Calculated properties

## MgIr7 in Fm-3m
r²SCAN results
B0: 323 GPa

## CuIn2PS2 in I-4m2
r²SCAN+rVV10 results
B0: 74 GPa

## ScPtAl in Pnma
r²SCAN results
B0: 136 GPa

## Hg24Cd7MoSe32 in Cm
r²SCAN+rVV10 results
B0: 49 GPa

## C15 Laves phase Pt2Ba
r²SCAN results
B0: 116 GPa

## Li2Ho2Zn15 in R-3m
r²SCAN+rVV10 results
B0: 90 GPa

## Al2InN3 in #36
r²SCAN results
B0: 184 GPa

## Pd2NiTe2 in #72
r²SCAN results
B0: 97 GPa

## InGa7N8 in Cm
r²SCAN+rVV10 results
B0: 191 GPa

## Sn2InSb in #122
r²SCAN+rVV10 results
B0: 42 GPa

## SrAg6Ge2 in P4/mmm
r²SCAN results
B0: 78 GPa

## IrZr2 in #140
r²SCAN+rVV10 results
B0: 142 GPa

## Sc2Se2S in #70
r²SCAN+rVV10 results
B0: 58 GPa

## Bi2AlTi4 in #140
PBEsol results
B0: 89 GPa

## Au2SrSiSe4 in #23
r²SCAN+rVV10 results
B0: 34 GPa

## CuAsO4 in C2/c
PBEsol results
B0: 29 GPa

## neodymium monobismuthide (NdBi) in #225
r²SCAN results
B0: 55 GPa

## Ca2CrTaO6 in P21/c
r²SCAN+U results
B0: 185 GPa

## Na6O9S2 in #225
r²SCAN+rVV10 results
B0: 52 GPa

## Ag2BaSiTe4 in #23
r²SCAN+rVV10 results
B0: 32 GPa

## beta-NaFeO2-type magnesium tin nitride
r²SCAN results
B0: 133 GPa

## A15 IrV3
r²SCAN+rVV10 results
B0: 263 GPa

## K4P3 in #63
r²SCAN results
B0: 19 GPa

## beta′-MoO3 in P21/c
r²SCAN+U results
B0: 35 GPa

## Ga2AlAs3 in I-4m2
r²SCAN+rVV10 results
B0: 76 GPa

## ZnAu7 in #12
r²SCAN+rVV10 results
B0: 162 GPa

## Ru2NbSc in #225
r²SCAN results
B0: 208 GPa

## II-Nb2Ni4O9
r²SCAN results
B0: 183 GPa

## Al16Ru7Sc6 in #225
PBEsol results
B0: 138 GPa

## NbMoC in Fdd2
r²SCAN results
B0: 273 GPa

## Al2Ca5Sb6 in #55
r²SCAN results
B0: 43 GPa
measured: bulk modulus 39.4 GPa (polycrystal, 300 K, ultrasonic sound velocities)

## BiBaKO4 in #129
r²SCAN+rVV10 results
B0: 78 GPa